Q: What does DFT-HSE06 give for manganese beryllium selenide (MnBe₃Se₄) (P4̄3m, No. 215) (remark: not the ground state)?
A: The volume is 19 Å^3/atom.

Q: What does PET-OMat-S (machine-learned potential) give for Ba4CrCuF12 (C2/m)?
A: The volume is 17 Å^3/atom.

Task: estimate the DFT-PBEsol result for indium aluminum gallium phosphide (In₆AlGa₃P₁₀) (Pm, No. 6).
Answer: volume 23 Å^3/atom

Task: estimate the DFT-r2SCAN result for Nb4W5Mo (P4/mmm).
Answer: volume 17 Å^3/atom

Task: estimate the SevenNet-l3i5 (machine-learned potential) result for Pd₈Sn intermetallic (I4/mmm, No. 139).
Answer: volume 16 Å^3/atom

When Nb3Ge (Pm-3n) is measured, the volume is 17.25 Å³/atom (diffraction).
Q: What does TM give for A15 triniobium germanide?
A: The volume is 17 Å^3/atom.

Task: estimate the DFT-PBEsol result for gadolinium copper aluminum germanide (GdCuAl₄Ge₂) (C2/m, No. 12).
Answer: volume 19 Å^3/atom

Task: estimate the DFT-PBEsol result for Ba2Mg2Ag2AlGa (Pm).
Answer: volume 28 Å^3/atom

Q: What does r2SCAN+SOC give for Pt6Al8Si (R-3)?
A: The volume is 16 Å^3/atom.

Q: What does MACE-MPA-0 (machine-learned potential) give for Zr₅Ta₃Co₂Ni₂ intermetallic (Cm, No. 8)?
A: The volume is 17 Å^3/atom.

Task: estimate the SevenNet-l3i5 (machine-learned potential) result for Pt₂Co₄NiAl₇ intermetallic (Pm, No. 6).
Answer: volume 13 Å^3/atom

Task: estimate the PET-OMAD-S (machine-learned potential) result for PdPt₄Ag₃ intermetallic (Amm2, No. 38).
Answer: volume 15 Å^3/atom

Task: estimate the DFT-PBEsol result for Ni3Si (Pm-3m).
Answer: volume 10 Å^3/atom

Task: estimate the DFT-r2SCAN result for Ti₄C₃O (Pm3̄m, No. 221).
Answer: volume 10 Å^3/atom

Q: What does r2SCAN+rVV10 give for ZrNb3Al2C2 (P3m1)?
A: The volume is 15 Å^3/atom.

Q: What does DFT-r2SCAN give for Mo₂AsP (Pmc2₁, No. 26)?
A: The volume is 15 Å^3/atom.

Task: estimate the SevenNet-l3i5 (machine-learned potential) result for In6AlGaPtO8 (F-43m).
Answer: volume 15 Å^3/atom

Task: estimate the PET-OMAD-S (machine-learned potential) result for NbPt₄Pd₂ intermetallic (C2/m, No. 12).
Answer: volume 15 Å^3/atom

Q: What does DFT-PBEsol give for strontium titanium tin oxide (SrTiSn₂O₆) (P4mm, No. 99)?
A: The volume is 13 Å^3/atom.

Q: What does DFT-r2SCAN give for manganese mononitride (I4/m, No. 87)?
A: The volume is 11 Å^3/atom.

Task: estimate the DFT-r2SCAN result for Co4Pt5Cu (Cm).
Answer: volume 13 Å^3/atom

Task: estimate the DFT-HSE06 result for Ge₃Se₅O (P1, No. 1).
Answer: volume 26 Å^3/atom

Task: estimate the DFT-PBEsol result for Sc5ZrP6 (C2/m).
Answer: volume 18 Å^3/atom

As measured, La2O3 (Ia-3) has a volume of 18.62 Å³/atom (diffraction).
Task: estimate the PBEsol+D3 result for hexagonal lanthanum sesquioxide (P3̄m1, No. 164).
Answer: volume 16 Å^3/atom